Q: What does MS2 give for NaNCO [R3m]?
A: The formation energy is -0.9 eV/atom.
As measured, NaNCO (R3m) has a formation enthalpy of -405 kJ/mol (298.15 K, critically evaluated thermochemical data).

Q: What does LAK give for Sn3Si5 [P-43m] (remark: doubtful: it includes the strain energy of another functional's geometry)?
A: The formation energy is 0.2 eV/atom.

Task: estimate the PBEsol result for Cu3Au-type Pt₃Sn.
Answer: formation energy -0.4 eV/atom
Experiment gives Pt3Sn (Pm-3m) a formation enthalpy of -200 kJ/mol (give or take 0.022, at 298 K, by direct calorimetry).

Q: What does PET-OMAD-S (machine-learned potential) give for ZrTaCN [P4/mmm]?
A: The formation energy is -1.3 eV/atom.

Q: What does MACE-MPA-0 (machine-learned potential) give for antifluorite Ir₂P?
A: The formation energy is -0.4 eV/atom.

Q: What does MACE-MPA-0 (machine-learned potential) give for NiAl₂ [P-3m1]?
A: The formation energy is -0.3 eV/atom.

Q: What does PBEsol give for CaAl₂Ge₂ [P-3m1]?
A: The formation energy is -0.4 eV/atom.

Q: What does PET-OMat-S (machine-learned potential) give for TaNbN [P4/nmm]?
A: The formation energy is -0.7 eV/atom.

Q: What does LDA give for MoPt2-type VNi₂?
A: The formation energy is -0.3 eV/atom.

Q: What does r2SCAN give for TiWCuAl [F-43m]?
A: The formation energy is 0.1 eV/atom.

Task: estimate the r2SCAN result for TaV [Pm-3m].
Answer: formation energy 0.0 eV/atom

Q: What does PET-MAD-S 1.6 (machine-learned potential) give for VNbCN [P3m1]?
A: The formation energy is -0.9 eV/atom.

Task: estimate the PBE+D3 result for AgGaTe2 [I-42d].
Answer: formation energy -0.2 eV/atom
In the lab, it shows a formation enthalpy of -140.2 kJ/mol.

Q: What does PBEsol give for SnSi₅ [I-4m2]?
A: The formation energy is 0.3 eV/atom.

Q: What does SevenNet-l3i5 (machine-learned potential) give for Ag2CuAl [I-4m2]?
A: The formation energy is -0.1 eV/atom.

Task: estimate the LDA result for CuAlTe2 [I-42d].
Answer: formation energy -0.3 eV/atom

Task: estimate the PBEsol result for Zr₂TaHfN₄ [P-6m2].
Answer: formation energy -1.7 eV/atom

Task: estimate the PBE result for BaAu₅ [P6/mmm].
Answer: formation energy -0.5 eV/atom

Task: estimate the revPBE result for Ta₂VNbC₂ [P3m1].
Answer: formation energy -0.6 eV/atom

Q: What does PBE give for CaMg₃O₄ [Pm-3m]?
A: The formation energy is -2.7 eV/atom.

Q: What does rVV10 give for Li₂CuSb [F-43m]?
A: The formation energy is -0.4 eV/atom.

Q: What does PBEsol give for α-Pt₂Si?
A: The formation energy is -0.7 eV/atom.
As measured, it has a formation enthalpy of -213 kJ/mol (298 K).

Q: What does PBEsol give for PtRhCu₆ [P-6m2]?
A: The formation energy is 0.0 eV/atom.

Q: What does r2SCAN give for RuVN₂ [P-6m2]?
A: The formation energy is -0.2 eV/atom.

Q: What does PET-OMAD-S (machine-learned potential) give for RbInSe2 [R-3m]?
A: The formation energy is -0.8 eV/atom.

Q: What does PET-OMat-S (machine-learned potential) give for SnGeSSe [R3m]?
A: The formation energy is -0.3 eV/atom.

Task: estimate the LDA result for Ge₂Si [I4₁/amd].
Answer: formation energy 0.0 eV/atom

Task: estimate the BLYP result for TiWCo₆ [P-6m2] (remark: doubtful: it includes the strain energy of another functional's geometry).
Answer: formation energy -0.1 eV/atom

Task: estimate the PBEsol result for BaSrMo₂O₈ [I-4].
Answer: formation energy -2.6 eV/atom

Task: estimate the PET-OMAD-S (machine-learned potential) result for half-Heusler ScAuSn [F-43m].
Answer: formation energy -0.8 eV/atom

Task: estimate the MACE-MPA-0 (machine-learned potential) result for In₂AlAs₂Sb [I-4m2].
Answer: formation energy -0.2 eV/atom

Q: What does PET-OMAD-S (machine-learned potential) give for BaMg₂Sb₂ [P-3m1]?
A: The formation energy is -0.8 eV/atom.